DFT results

At the optB88-vdW level, the (110) surface of Sc2IrCo [Fm-3m] (11.1 Å film) shows a magnetic moment of 0.08 μB/atom.

According to SOGGA, the (11-20) surface of ZrCuSn [P63mc] (8.8 Å film) has a DOS near EF (about ±0.2 eV) of 0.679 states/eV per atom.

At the PBEsol level, Sn2BaGe2 [I4/mmm, tetragonal] shows a formation enthalpy of -0.33 eV per atom.

According to r2SCAN+rVV10, a neutral Br vacancy (site 3 of 4) in TcBr3 [Pmmn] (32-atom cell) has a mean outward NN displacement Δr around the defect of -0.124 Å and a max. displacement of host atoms of 0.342 Å.

At the B1WC level, neutral rubidium on the potassium site in MgKRbH4 [I4mm, tetragonal] (63-atom host supercell) shows a calculated largest eigenvalue gap in the neighborhood of the Fermi level of 4.306 eV and a calculated E_gap (HOMO-LUMO) of 4.306 eV.

At the HSE06 level, the (001) surface of Ir6CoGa5 [Immm] (6.4 Å film) shows a calculated VBM–CBM gap of 0.00 eV.

According to r²SCAN, the (110) cubic BaF2 surface [Fm-3m, cubic] (thickness t = 6.5 Å) has a calculated direct band gap of 6.147 eV. Measurements on bulk BaF2 (Fm-3m) find a smallest direct gap of 11.0 eV (far-UV reflectance).

According to PET-OMat-S (machine-learned potential), Rh3NiGa2 [P4/mmm] (remark: without LO-TO splitting) has a maximum zone-center phonon frequency (no LO-TO splitting) of 221 cm^-1.